Task: estimate the DFT-r2SCAN result for Ba3ZrHf2O9 [P4/mmm] (+1% biaxial strain in the (001) plane).
Answer: calculated electronic band gap 3.78 eV

Q: What does DFT (LDA) give for BiTaBr8 [P2/m]?
A: The calculated electronic band gap is 0.53 eV.

Task: estimate the DFT-r2SCAN result for In4PAsSb2 [P3m1] (-2.25% biaxial strain in the (0001) plane).
Answer: strain component in the direction normal to (0001) 1.211 %

Task: estimate the HSE06@PBE result for wurtzite CdSe (pressure: 2 GPa).
Answer: calculated electronic band gap 1.47 eV
As measured, CdSe (P63mc) at ambient pressure has a band gap of 1.74 eV (300 K).

Task: estimate the DFT-PBE result for hexagonal OTe2Y2 [P-6m2].
Answer: formation energy -1.90 eV per atom

Q: What does DFT-PBEsol give for tetragonal HfO6Pb2Ti [P4mm] (biaxially strained by +1.6% in the (110) plane, cell otherwise fixed) (remark: doubtful)?
A: The conduction-band effective mass is 0.98 m_e.

Q: What does DFT-PBEsol give for a sheet of H2ZnO2 (remark: without LO-TO splitting)?
A: The maximum zone-center phonon frequency (no LO-TO splitting) is 3782 1/cm.

Q: What does DFT-PBEsol give for monoclinic AgF2Li [Cm] (-0.8% uniaxial strain parallel to [100]) (remark: doubtful: the differences between the cells may be largely numerical noise or rounding)?
A: The conduction-band effective mass is 0.76 m_e.

Q: What does PET-OMat-S (machine-learned potential) give for AuCuSn2 [P-31m] (+2.4% uniaxial strain along [1-100])?
A: The average volume per atom is 22.0 Å^3/atom.

Q: What does DFT (LDA) give for Bi2Sb2S3Te3 [R3m] (+2% biaxial strain in the (001) plane)?
A: The average volume per atom is 28.2 Å^3/atom.

Task: estimate the MACE-MPA-0+D3(BJ) (machine-learned potential) result for trigonal ordered HfS1.5Se0.5 [P3m1].
Answer: average volume per atom 22.2 Å^3/atom

Q: What does HSE06@PBE give for a nanosheet of ordered MoS1.5Se0.5 (both in-plane lattice constants changed by +2%)?
A: The calculated min. direct gap is 2.062 eV.

Task: estimate the DFT-PBE result for Ca5ZnO6 [P-6m2] (-1.5% biaxial strain in the (0001) plane).
Answer: E_strained − E_unstrained 4.392 meV atom⁻¹ and mean in-plane normal stress in the tension-positive convention -2.811 GPa

Q: What does TPSS give for orthorhombic FeO4V [Cmmm]?
A: The D(E) averaged from about 0.2 eV below to about 0.2 eV above EF is 0.522 states/eV per atom, the spin polarization near the Fermi level is -71.05 % and the maximum atom-resolved spin moment is 1.329 μ_B.
In experiments on FeO4V (P-1), the ordered moment is 4.51 μB (for Fe, the largest of three sites, along the ellipse's major axis, at 2 K, by neutron diffraction).

Task: estimate the DFT-PBEsol result for Ca4P2O [I4/mmm] (+3.38% shear strain between [001] and [110]).
Answer: E_strained − E_unstrained 3.093 meV atom⁻¹ and shear stress τ 1.383 GPa

Q: What does DFT-PBE give for tetragonal AlCoCu2 [P4/mmm] (keeping the RuCu2Al lattice)?
A: The D(E) averaged from about 0.2 eV below to about 0.2 eV above EF is 0.963 states/eV per atom, the average vF is 2.542 10⁵ m/s, the spin polarization near the Fermi level is -61.69 % and the maximum atom-resolved spin moment is 1.426 μ_B.